PBEsol gives Be2KBO3F2 (R32, No. 155) a lowest optical phonon at the zone centre (negative if imaginary) of 76.68 cm⁻¹, a mean electronic relative permittivity of 2.219, a long-wavelength refractive index (mean over directions) of 1.490 and a birefringence (extraordinary less ordinary index) of -0.091. In experiments on it, the refractive index is 1.492 (at 400 nm, in the basal plane) and the size of the birefringence is 0.088 (at 400 nm, optically negative).